* hexagonal PbFe2 (#194): PET-OMat-S (machine-learned potential) (remark: without LO-TO splitting) top optical phonon 205 cm-1
* tetragonal SrK2H2Br2 (#123), at 4 GPa: PBE+D3(BJ) (remark: without LO-TO splitting) top optical phonon 1473 cm-1
* orthorhombic Ti2ZrSr3O9 (#65): MACE-MPA-0+D3(BJ) (machine-learned potential) (remark: without LO-TO splitting) top optical phonon 836 cm-1
* monoclinic SnCO4 (#3): SevenNet-0 (machine-learned potential) (remark: without LO-TO splitting) top optical phonon 1348 cm-1
* In3AlO6 (R3), -3.6% biaxial strain in the (0001) plane: PBE+D3(BJ) (remark: without LO-TO splitting) top optical phonon 671 cm-1
* LaSi2TaO8 (I-4m2): PBEsol (remark: without LO-TO splitting) top optical phonon 1029 cm-1
* trigonal GeSiC2 (#156): MACE-MPA-0 (machine-learned potential) (remark: without LO-TO splitting) top optical phonon 762 cm-1
* 1T-SnSSe, +0.75% biaxial strain in the (0001) plane: PET-MAD-S 1.6+D3(BJ) (machine-learned potential) (remark: without LO-TO splitting) top optical phonon 319 cm-1
* monoclinic Cu3Pt7 (#5): EAM (force field) (remark: without LO-TO splitting) top optical phonon 214 cm-1
* Heusler AlFe2V: MACE-MPA-0 (machine-learned potential) (remark: without LO-TO splitting) top optical phonon 375 cm-1
* rock-salt SnS: PET-OMAD-S (machine-learned potential) (remark: without LO-TO splitting) top optical phonon 45 cm-1
* orthorhombic AgNO2 (#44), +1.2% uniaxial strain along [100]: PET-MAD-S 1.6+D3(BJ) (machine-learned potential) (remark: without LO-TO splitting) top optical phonon 1292 cm-1
* CdZnBr2I2 (Pmm2): PBE+D3(BJ) (remark: without LO-TO splitting) top optical phonon 211 cm-1
* tetragonal InAg6Si (#123): PET-OMAD-S (machine-learned potential) (remark: without LO-TO splitting) top optical phonon 193 cm-1
* trigonal Al2Sn (#164): PBE (remark: without LO-TO splitting) top optical phonon 272 cm-1
* monoclinic Al5In2PAs6 (#8): PET-OMAD-S+D3(BJ) (machine-learned potential) (remark: without LO-TO splitting) top optical phonon 418 cm-1
* WO3 (P4/nmm): LDA (remark: without LO-TO splitting) top optical phonon 1070 cm-1
* 1T-HfSe2, -3% biaxial strain in the (0001) plane: LDA (remark: without LO-TO splitting) top optical phonon 232 cm-1
* monoclinic GeSiO4 (#4), -1.5% biaxial strain in the (001) plane: PBEsol (remark: without LO-TO splitting) top optical phonon 1129 cm-1
* hexagonal Ti3Si3N8 (#174): PBE (remark: without LO-TO splitting) top optical phonon 930 cm-1
* orthorhombic Pb2MgS2Se (#71), -2.4% biaxial strain in the (001) plane: PBE (remark: without LO-TO splitting) top optical phonon 210 cm-1
* epsilon-InSe, +3% biaxial strain in the (0001) plane, other dimensions held: PET-OMAD-S+D3(BJ) (machine-learned potential) (remark: without LO-TO splitting) top optical phonon 214 cm-1; vs expt.: unstrained InSe (P-6m2): highest zone-centre phonon = 226 cm⁻¹ (Raman scattering)
* rhombohedral SnPbSe2 (#166), on the lattice of PbSnS2: MACE-MPA-0 (machine-learned potential) (remark: without LO-TO splitting) top optical phonon 155 cm-1
* ZnO (F-43m): PET-OMat-S (machine-learned potential) (remark: without LO-TO splitting) top optical phonon 361 cm-1; vs expt.: ZnO (P63mc): highest zone-centre phonon = 552 cm⁻¹ (the silent B1 mode, at 10 K, by inelastic neutron scattering, on a single crystal)